[rev-vdW-DF2] selenium (P3121, #152), +1.5% shear strain between [11-20] and [0001] (remark: without LO-TO splitting): highest zone-center phonon frequency = 198 cm⁻¹ [measured: unstrained Se (P3221): highest zone-centre phonon 237 cm⁻¹ (Raman-active A1 mode)]
[MACE-MPA-0 (machine-learned potential)] Ba2Y2Ag2SeS5 (Cm) (remark: without LO-TO splitting): highest zone-center phonon frequency = 261 cm⁻¹
[SevenNet-l3i5 (machine-learned potential)] BeHg6Se5Te2 (R3m, #160) (remark: without LO-TO splitting): highest zone-center phonon frequency = 472 cm⁻¹
[GGA-PBEsol] Cs2LiAg3F6 (C2) (remark: without LO-TO splitting): highest zone-center phonon frequency = 415 cm⁻¹
[PET-MAD-S 1.6 (machine-learned potential)] Cd2Zr2Zn (I4/mmm) (remark: without LO-TO splitting): highest zone-center phonon frequency = 187 cm⁻¹
[GGA-PBEsol] ordered PbGe0.25Sn0.75 (Amm2, #38), -2.4% biaxial strain in the (010) plane (remark: without LO-TO splitting): highest zone-center phonon frequency = 191 cm⁻¹
[r²SCAN+D3(BJ)] TaZr2Te6 (P-3m1) (remark: without LO-TO splitting): highest zone-center phonon frequency = 235 cm⁻¹
[PET-OMat-S (machine-learned potential)] BaPtZn2Si (I4mm) (remark: without LO-TO splitting): highest zone-center phonon frequency = 271 cm⁻¹
[r²SCAN+D3(BJ)] Y2CBr2 (R-3m, #166), +3.6% shear strain between [11-20] and [0001] (remark: without LO-TO splitting): highest zone-center phonon frequency = 516 cm⁻¹
[HSE06 hybrid DFT] HfAu2Mg (P4/mmm, #123) (remark: without LO-TO splitting): highest zone-center phonon frequency = 229 cm⁻¹
[r2SCAN meta-GGA] Ti4Ni4In2BiSb (I-4, #82) (remark: without LO-TO splitting): highest zone-center phonon frequency = 261 cm⁻¹
[HSE06 hybrid DFT] MgBe2SeS2 (Cc, #9), +2.4% uniaxial strain along [001] (remark: without LO-TO splitting): highest zone-center phonon frequency = 558 cm⁻¹
[PET-OMat-S (machine-learned potential)] ordered GeS0.4Se0.4Te0.2 (R3m, #160) (remark: without LO-TO splitting): highest zone-center phonon frequency = 251 cm⁻¹
[r²SCAN+D3(BJ)] zirconium nitride iodide (P4/nmm, #129) (remark: without LO-TO splitting): highest zone-center phonon frequency = 671 cm⁻¹
[r2SCAN meta-GGA] CsTlTiCl5Br (Imm2) (remark: without LO-TO splitting): highest zone-center phonon frequency = 328 cm⁻¹
[r2SCAN meta-GGA] YCuSnS3 (P21/m, #11) (remark: without LO-TO splitting): highest zone-center phonon frequency = 303 cm⁻¹
[HISS] ordered In0.5Ga0.5As0.5P0.5 (P-4m2, #115), -1.5% uniaxial strain along [001] (remark: without LO-TO splitting): highest zone-center phonon frequency = 366 cm⁻¹
[rVV10] NbS2 (R-3m), -0.5% biaxial strain in the (0001) plane (remark: without LO-TO splitting): highest zone-center phonon frequency = 380 cm⁻¹ [measured: unstrained NbS2 (3-layer polytype, R3m): highest zone-centre phonon 450 cm⁻¹ (Raman spectroscopy)]
[HSE06 hybrid DFT] MgHf2Au3 (P4/mmm, #123) (remark: without LO-TO splitting): highest zone-center phonon frequency = 222 cm⁻¹
[rVV10] ZnPb2I6 (C2/m, #12) (remark: without LO-TO splitting): highest zone-center phonon frequency = 142 cm⁻¹
[GGA-PBEsol] Ti2CuAl9 (P-3m1, #164) (remark: without LO-TO splitting): highest zone-center phonon frequency = 375 cm⁻¹
[r2SCAN meta-GGA] Mg5ZnS2Te4 (P3m1) (remark: without LO-TO splitting): highest zone-center phonon frequency = 374 cm⁻¹
[GGA-PBEsol] RuAu (P-3m1, #164) (remark: without LO-TO splitting): highest zone-center phonon frequency = 296 cm⁻¹
[MACE-MPA-0 (machine-learned potential)] BaGa2As2 (R-3m, #166) (remark: without LO-TO splitting): highest zone-center phonon frequency = 240 cm⁻¹
[PET-OMAD-S (machine-learned potential)] Y2LiSb4 (P-4m2) (remark: without LO-TO splitting): highest zone-center phonon frequency = 441 cm⁻¹
[HSE12s] LaRu2Si2N (I4/mmm) (remark: without LO-TO splitting): highest zone-center phonon frequency = 1004 cm⁻¹
[GGA-PBEsol] ordered GaP0.2As0.4Sb0.4 (Imm2, #44) (remark: without LO-TO splitting): highest zone-center phonon frequency = 328 cm⁻¹
[PET-MAD-S 1.6 (machine-learned potential)] CdAlPSe (R3m) (remark: without LO-TO splitting): highest zone-center phonon frequency = 402 cm⁻¹
[MACE-MPA-0 (machine-learned potential)] cobalt monosilicide (Immm, #71) (remark: without LO-TO splitting): highest zone-center phonon frequency = 420 cm⁻¹ [measured: CoSi (B20 cubic, P213): highest zone-centre phonon 423.4 cm⁻¹ (single crystal, 40 K, inelastic neutron scattering)]
[GGA-PBEsol] RbScTe2 (R-3m, #166) (remark: without LO-TO splitting): highest zone-center phonon frequency = 236 cm⁻¹
[rVV10] Mo3SnS7Te (P3m1, #156) (remark: without LO-TO splitting): highest zone-center phonon frequency = 415 cm⁻¹
[GGA-PBEsol] chalcopyrite-type zinc tin phosphide, +0.8% biaxial strain in the (100) plane (remark: without LO-TO splitting): highest zone-center phonon frequency = 346 cm⁻¹